Computed values

formula  symmetry  system  functional  remark  result  expt.
Ti₆Al₂O  P3̄m1  -  r²SCAN  -  volume 15.0 Å³ per atom  -
C5H9NSe3S  P1  -  MVS  -  mean electron effective mass 1.87 electron masses  -
In₃BN₂P₂  P3m1  at 6 GPa  TM  -  volume 16.0 Å³ per atom  -
ZnPo  P63mc  +3% biaxial strain in the (0001) plane  r²SCAN  -  volume 33.1 Å³ per atom  unstrained ZnPo (F-43m): volume 31.39 Å³/atom (diffraction)
C₄H₆N₂S₄  P1̄  at 1 GPa  rVV10  doubtful  mean electron effective mass 2.99 electron masses  -
NbSn₂PtTe₈  P2/m  -  MS1  -  computed band gap 0.00 eV  -
La3NbO7  Pnma  -2.4% biaxial strain in the (100) plane  r²SCAN  -  lattice constant a 7.912 Å; lattice constant b 10.90 Å; lattice constant c 7.500 Å; density 6.381 g/cm³; mean distance to the nearest neighbour 2.137 Å; shortest distance from O to its first shell of neighbours 1.950 Å  La3NbO7 (Pnma): a = 7.747, b = 11.149, c = 7.611 Å (diffraction, on the paper's own axes)
TiSn₂Pt₂Se₁₀  C2/m  at 3 GPa  r²SCAN+D3(BJ)  -  longest distance from Ti to its first shell of neighbours 2.569 Å; change in volume -7.593 %  -
V2MoSi5C8  R3m  -  PET-OMAD-S (machine-learned potential)  -  elastic constant C44 67.23 GPa; Poisson's ratio (Hill average) 0.295; longitudinal speed of sound in a polycrystal 9.075 km/s; transverse speed of sound in a polycrystal 4.892 km/s; elastic Debye temperature 733.9 K  -
FeSi-type chromium monosilicide  -  +3% biaxial strain parallel to (111), zero out-of-plane strain  GGA-PBEsol  -  energy relative to the unstrained cell 32.03 meV/atom; mean in-plane stress, positive in tension 13.57 GPa  -
PtMo2Se2Te4  P-6m2  +1% biaxial strain in the (0001) plane  r²SCAN+rVV10  -  density of states within about 0.2 eV of the Fermi level 0.353 states/eV per atom; energy relative to the unstrained cell 1.831 meV/atom; mean in-plane stress, positive in tension 1.247 GPa  -
MoReSe₄  -  2D sheet, uniaxial strain of +0.5% parallel to the shortest primitive vector  r²SCAN+SOC  -  density of states within about 0.2 eV of the Fermi level 0.533 states/eV per atom  -
In₂Te  Fmm2  -  r²SCAN  -  lattice constant a 4.528 Å; lattice constant b 12.17 Å; lattice constant c 7.147 Å; density 6.025 g/cm³; mean distance to the nearest neighbour 3.090 Å  In2Te (phase not stated): density 6.47 g/cm³
SnS₃  P2₁/m  at 1.5 GPa  QSGW  -  computed band gap 0.82 eV  -
InB₂N₃  P6₃/m  at 2 GPa  r²SCAN+rVV10  doubtful  hole mass (harmonic mean over directions) 1.576 m_e  -
Hf₂WNi₄Ge₄  Immm  -  AM05  -  computed band gap 0.00 eV  -
SrCaPd2O6  Amm2  -  PBEsol+DMFT  -  largest lasting moment of a d shell in the paramagnet 0.021 μB; largest instantaneous moment of a d shell 1.117 μB  -
CoAu₅  Cmmm  -  GGA-PBEsol  not the ground state  net magnetic moment 0.28 μB per atom  -
Sn₂OF₂  P4₂/nmc  -  GGA-PBEsol  -  formation energy -1.87 eV per atom  -
Hf₃Rh₄Ni  P4/mmm  -  GGA-PBEsol  -  volume 15.6 Å³ per atom  -
orthorhombic dichromium boride  -  -  HSE  -  volume 9.1 Å³ per atom  Cr2B (I4/mcm): volume 9.67 Å³/atom (diffraction)
CrGe₂  P6₂22  -  LAK  -  computed band gap 0.60 eV  -
VWSe₃Te  C2/m  -  rev-vdW-DF2  -  density 7.566 g/cm³; mean distance to the nearest neighbour 2.528 Å; lattice constant a 13.93 Å; lattice constant b 6.712 Å; lattice constant c 5.845 Å; β of the conventional cell 105.7 °  -
FeCo₃B₄  Pmm2  -  LDA  -  density of states within about 0.2 eV of the Fermi level 0.453 states/eV per atom; spin polarisation near the Fermi level 0.84 %; largest spin moment on one atom 0.449 μB  -